Calculated properties

According to PBEsol+SOC, trigonal Co9 Fe1 N3 Ni2 (P-3m1) has an electronic density of states near the Fermi level (within about 0.4 eV) of 1.143 states/eV per atom, a maximum local spin moment of 3.028 μ_B and a largest orbital moment magnitude on any atom of 0.076 μ_B.

According to DFT-r2SCAN, Mo2ReSnS8 (Pmm2) (Pmm2 order with 0% unlike pairs) has an electronic density of states near the Fermi level (within about 0.4 eV) of 0.094 states/eV per atom.

At the r²SCAN+rVV10 level, trigonal Mo1 S10 Sn4 (P-3m1) shows an electronic density of states near the Fermi level (within about 0.4 eV) of 0.176 states/eV per atom.

According to DFT-PBEsol, V6ON5 (I4/mmm) (on the lattice of Nb6ON5) has an electronic density of states near the Fermi level (within about 0.4 eV) of 0.894 states/eV per atom, a spin polarisation of the electronic states near the Fermi level of -3.74 % and a maximum local spin moment of 0.346 μ_B.

At the r²SCAN+rVV10 level, cubic Hf4 Ni1 Pd7 Zn4 (P-43m) shows an electronic density of states near the Fermi level (within about 0.4 eV) of 0.525 states/eV per atom.

At the DFT-r2SCAN level, tetragonal Pd4 Se1 (P-42_1c) shows an electronic density of states near the Fermi level (within about 0.4 eV) of 0.499 states/eV per atom.

At the r²SCAN+rVV10 level, orthorhombic Ta1 Te8 V2 W1 (Imm2) (using the TaNb2WTe8 cell parameters) shows an electronic density of states near the Fermi level (within about 0.4 eV) of 0.453 states/eV per atom, a spin polarisation of the electronic states near the Fermi level of 27.33 % and a maximum local spin moment of 1.435 μ_B.

According to DFT-HSE06, La2AsSe (P4/mmm) has an electronic density of states near the Fermi level (within about 0.4 eV) of 0.323 states/eV per atom.

At the DFT-PBEsol level, tetragonal Mn5 Sc4 W1 (P4/mmm) (FM spin arrangement) shows an electronic density of states near the Fermi level (within about 0.4 eV) of 1.176 states/eV per atom and a maximum local spin moment of 2.111 μ_B.

According to DFT (LDA), monoclinic Al5 Ga1 N2 P1 Sb3 (Cm) has an electronic density of states near the Fermi level (within about 0.4 eV) of 0.117 states/eV per atom.

According to DFT-r2SCAN, hexagonal Ca1 Cu6 La1 Sc1 (P6/mmm) has an electronic density of states near the Fermi level (within about 0.4 eV) of 0.604 states/eV per atom.

According to DFT-r2SCAN, rhombohedral Cr1 Ga1 Ir1 Ru1 (R3m) (remark: doubtful: the average over energy may be far from the value at the Fermi level itself, and can even change the other way) has an electronic density of states near the Fermi level (within about 0.4 eV) of 0.277 states/eV per atom.

According to DFT-r2SCAN, cubic Al3 Pu1 (Pm-3m) (biaxially strained by +1.5% in the (001) plane) has an electronic density of states near the Fermi level (within about 0.4 eV) of 0.942 states/eV per atom, a maximum local spin moment of 5.152 μ_B, a ΔE vs. the undeformed cell of 1.134 meV atom⁻¹ and a mean in-plane stress σ_∥ (positive = tensile) of 2.031 GPa.

According to DFT-HSE06, tetragonal Ag12 In3 Sn1 (P4/mmm) has an electronic density of states near the Fermi level (within about 0.4 eV) of 0.254 states/eV per atom.

According to MS-B86bl, monoclinic Ag1 Bi2 F8 (C2/m) has an electronic density of states near the Fermi level (within about 0.4 eV) of 0.259 states/eV per atom.

At the LAK level, AlB2-type CrB2 (P6/mmm) (-1% uniaxial strain along [0001]) shows an electronic density of states near the Fermi level (within about 0.4 eV) of 0.438 states/eV per atom and a maximum local spin moment of 2.202 μ_B. In experiments on CrB2 (P6/mmm), the ordered moment is 0.5 μB (for Cr, in a cycloidal order, by neutron scattering, on a very thin sample).